At the DFT (r2SCAN) level, CaAlCrO$_{4}$ (Pnma, no. 62) shows a bulk modulus of 199 GPa.
According to r2SCANh, Mg$_{7}$HgCd$_{16}$Zn$_{8}$O$_{32}$ (C2/m, no. 12) has a magnetic moment of 0.00 μB per atom.
According to DFT (r2SCAN), Zr12Au4C9Bi6 (P-3) has a formation energy of -0.70 eV per atom.
According to r2SCAN+rVV10, PbHfO3 (Pbam) has a calculated band gap of 3.13 eV. In the lab, it shows a band gap of 3.4 eV (perovskite, optical measurement).
At the DFT (r2SCAN) level, the Ce$_{2}$Ta$_{4}$C$_{5}$ (001) surface (C2/m, no. 12) shows a surface energy of 1.30 J/m².
At the DFT (r2SCAN) level, IrSiAsP (P2$_{1}$/c, no. 14) shows a calculated band gap of 1.14 eV.
According to r2SCAN+rVV10, Mg$_{3}$W$_{2}$Mo$_{2}$N$_{8}$H$_{2}$ (P$\bar{3}$m1, no. 164) has a bulk modulus of 169 GPa.
According to DFT (r2SCAN), MgPt$_{2}$Sn$_{3}$ (P$\bar{4}$m2, no. 115) has a magnetic moment of 0.00 μB per atom.
At the DFT (r2SCAN) level, Hg2Ru2O7 (Fd-3m) shows a formation energy of -0.86 eV per atom.
At the DFT (r2SCAN) level, LiAgZn₄Al₂O₈ (P2₁/c) shows a magnetic moment of 0.00 μB per atom.
At the DFT (r2SCAN) level, KMnS$_{2}$ (I$\bar{4}$m2, no. 119) shows a magnetic moment of 1.00 μB per atom.
At the DFT (r2SCAN) level, the (031) surface of SrZn2 (Imma) (remark: perhaps lowered by a distortion) shows a surface energy of 0.79 J/m².
According to r2SCAN+rVV10, TlHf$_{4}$Te$_{5}$ (P$\bar{6}$m2, no. 187) has a shear modulus of 35 GPa and a Young's modulus of 91 GPa.
According to r2SCAN+rVV10, the (10$\bar{1}$) surface plane of ZnH(OH) (P2$_{1}$, no. 4) (remark: perhaps lowered by a distortion) has a surface energy of 0.55 J/m².
At the DFT (r2SCAN) level, the (0001) surface of Hf6Ta3Sn4C6 (P-3m1) shows a work function of 5.06 eV.
According to DFT (r2SCAN), the LaLu(CN$_{2}$)$_{3}$ (02$\bar{2}$1) surface (R3c, no. 161) has a surface energy of 0.71 J/m².
According to r2SCAN+U, Ca$_{4}$Ce$_{4}$Al$_{4}$Ge$_{3}$SiO$_{24}$ (R3, no. 146) (remark: the magnetic order is undecided) has a largest atomic moment of 0.95 μB, a magnetisation of 0.11 T and a lead of parallel spins over the best other order of 0.0 meV per magnetic atom.
According to DFT (r2SCAN), CsTa₉W₄GaBi₄ (Pmmm) has a magnetic moment of 0.00 μB per atom.
According to DFT (r2SCAN), KHf$_{3}$N$_{4}$ (R$\bar{3}$m, no. 166) (substrate: TiN(111)) has a strain at the best simple match to TiN(111) of 7.6 %, a strain at the best match to TiN(111) that keeps its symmetry of 6.7 %, a strain at the best simple match to TiN(111) that keeps its symmetry of 7.6 % and a smallest cell that fits TiN(111) within 2% of 147 Å².
At the DFT (r2SCAN) level, the CuAu (213) surface (I4$_{1}$/amd, no. 141) shows a work function of 4.78 eV.
At the r2SCAN+rVV10 level, calcium thioaluminate (P$\bar{3}$m1, no. 164) shows a volume of 22.1 Å³ per atom.
According to DFT (r2SCAN), alpha-PbO2-type germania (Pbcn, no. 60) has a density of 6.35 g/cm³, an energy above competing phases of 36 meV/atom and a cohesive energy of 4.97 eV/atom. Measurements on GeO2 (phase not stated) find a density of 4.25 g/cm³ and a cohesive energy of 4.928 eV per atom (atomization energy per formula unit).
According to r2SCAN+U, Sr$_{7}$Cu$_{24}$CdO$_{32}$ (Cmmm, no. 65) has a bulk modulus of 101 GPa.
According to r2SCAN+rVV10, Li$_{2}$Cd$_{3}$S$_{4}$ (P4$_{2}$/nmc, no. 137) has a volume of 21.8 Å³ per atom.